Computed values

[r²SCAN] Ir2Co5Ni3 (space group No. 156): volume per atom = 11.7 A^3/atom
[HISS] Li7Cu (space group No. 65): volume per atom = 18.6 A^3/atom
[N12] chalcopyrite ZnGeAs2: volume per atom = 22.3 A^3/atom [measured: volume = 22.40 Å³/atom (diffraction)]
[r²SCAN] HfZrTi2Fe2Ru2 (space group No. 115): volume per atom = 15.0 A^3/atom
[PET-OMat-S+D3(BJ) (machine-learned potential)] K2CeAg2S4 (space group No. 12), -3% [001] uniaxial strain: volume per atom = 23.3 A^3/atom
[HSE] CuAl3As2S2 (space group No. 115): volume per atom = 20.7 A^3/atom
[PET-OMAD-S (machine-learned potential)] Sb7O5F11 (space group No. 5), under 2.5 GPa: volume per atom = 13.8 A^3/atom
[PET-OMat-S (machine-learned potential)] La2Ni2SnSiN2 (space group P4mm): volume per atom = 16.8 A^3/atom
[r²SCAN] RuB2 (space group No. 59): volume per atom = 9.0 A^3/atom [measured: volume = 8.97 Å³/atom (diffraction)]
[PET-MAD-S 1.6 (machine-learned potential)] Sr4In2Hg6Sn3Ge5 (space group No. 42): volume per atom = 26.4 A^3/atom
[GFN1-xTB (tight binding)] In2Al6As7P (space group No. 156): volume per atom = 22.8 A^3/atom
[r²SCAN] fct CoPt, -0.5% [001] uniaxial strain: volume per atom = 13.3 A^3/atom [measured: unstrained CoPt (P4/mmm): volume = 13.34 Å³/atom (diffraction)]
[HSE] Hf4Mn (space group No. 87): volume per atom = 20.1 A^3/atom
[SOGGA11] TaWCo3Cu (space group No. 160): volume per atom = 13.0 A^3/atom
[MACE-MPA-0 (machine-learned potential)] PbCd2ZnSe4 (space group Cm): volume per atom = 30.4 A^3/atom
[SOGGA11] Ba2IrZnSe6 (space group No. 225): volume per atom = 25.3 A^3/atom